Computed values

According to LDA, TiO2(B) (+2.4% biaxial strain in the (001) plane, other dimensions held) (remark: doubtful) has a hole effective mass (harmonic mean over directions) of 4.029 m_0. Experiment gives unstrained TiO2 (anatase, I41/amd) a hole mass of 0.8 m_e.

At the revPBE level, Ta2NbSi6 (space group C222) shows a calculated energy band gap of 0.00 eV.

At the GGA-PBE level, Mg3AsBi (space group Cmme) (at 1 GPa) shows an electronic DOS in a window of about ±0.2 eV centered on the Fermi energy of 0.263 states/eV per atom.

According to GGA-PBEsol, WMoSi4 (space group No. 3) (+4.5% uniaxial strain along [100]) has a first-shell Si bond distance (max.) of 2.758 Å and an average transverse strain of -0.783 %.

According to GGA-PBEsol, Li2TaNbO6 (space group No. 146) (+3% shear strain between [1-100] and [11-20]) has an average distance from each atom to its closest neighbor of 1.925 Å, a shortest bond length from O to its first coordination sphere of 1.886 Å and a first-shell O bond distance (max.) of 2.309 Å.

At the GGA-PBEsol level, NaLaSn2O6 (space group No. 121) (+2% biaxial strain in the (110) plane) shows a lattice strain perpendicular to the (110) planes of -1.344 %.

According to GGA-PBE, Sr2ZrNbO6 (space group P4/mmm) (at 8 GPa) has an electronic DOS in a window of about ±0.2 eV centered on the Fermi energy of 0.213 states/eV per atom.

At the GGA-PBE level, Sn2Ge3SiN8 (space group No. 5) shows an a-axis lattice constant of 9.988 Å, a cell length b of 6.957 Å, a cell length c of 7.057 Å, a calculated density of 5.673 g/cc, an average distance from each atom to its closest neighbor of 1.852 Å and a ∠(a, c) of the conventional cell of 134.7 deg.

At the SevenNet-l3i5 (machine-learned potential) level, MgCdSe2 (space group No. 156) shows a cell volume per atom of 28.5 Å³ per atom.

At the LDA level, Hf3ZrO8 (space group P-43m) shows a hole effective mass (harmonic mean over directions) of 1.286 m_0.

According to GGA-PBEsol, Pb7SeTe6 (space group No. 12) (+1.6% biaxial strain in the (001) plane, other dimensions held) has a calculated energy band gap of 0.56 eV.

At the PBE+D3(BJ) level, MgZnO2 (space group No. 46) shows a cell volume per atom of 12.7 Å³ per atom.

At the vdW-DF level, RhCo (space group No. 187) (+1.2% biaxial strain in the (10-10) plane) shows a cell volume per atom of 13.7 Å³ per atom.

According to optB88-vdW, ZrSe2 (space group No. 164) has a cell volume per atom of 26.0 Å³ per atom.

According to GGA-PBE, Cd3ZnSSe3 (space group No. 6) (+1.6% biaxial strain in the (001) plane) has a first-shell Zn bond distance (max.) of 2.568 Å and a lattice strain perpendicular to the (001) planes of -1.561 %.

According to CHGNet 0.3.0 (machine-learned potential), GaAlN2 (space group No. 156) (+4.5% biaxial strain in the (0001) plane) has a cell volume per atom of 11.7 Å³ per atom.

At the r²SCAN level, theta-TaN (space group No. 187) shows a cell volume per atom of 10.8 Å³ per atom. In the lab, TaN (P-6m2) shows a volume of 10.78 Å³/atom (diffraction).

According to TPSS, CoFePt2Ni4 (space group No. 47) has an electronic DOS in a window of about ±0.2 eV centered on the Fermi energy of 1.017 states/eV per atom, an electron spin polarization in an energy window around E_F of -65.83 % and a highest spin moment of any atom of 3.007 μ_B.

At the GGA-PBEsol level, ScInO2Se (space group No. 10) shows a shortest bond length from Sc to its first coordination sphere of 1.991 Å and a first-shell Sc bond distance (max.) of 1.991 Å.

According to PBE+D3(BJ), GeC (space group No. 166) has a cell volume per atom of 15.5 Å³ per atom.

According to PBE+U, KBa2Ni3O6 (space group No. 69) has a highest spin moment of any atom of 1.020 μ_B.

At the GGA-PBEsol level, TiTa3Co8 (space group No. 156) (-0.75% uniaxial strain along [0001]) shows an electronic DOS in a window of about ±0.4 eV centered on the Fermi energy of 1.408 states/eV per atom, an energy relative to the unstrained structure of 0.905 meV per atom and a uniaxial stress σ (positive in tension) of -2.951 GPa.

According to PET-OMat-S (machine-learned potential), Mn6PtNi5 (space group No. 10) (-2.4% biaxial strain in the (010) plane) has a cell volume per atom of 12.8 Å³ per atom.

At the GGA-PBE level, Hf3NbC2N2 (space group No. 8) (-4.5% uniaxial strain along [001]) shows a first-shell Nb bond distance (max.) of 2.334 Å and an average transverse strain of 1.154 %.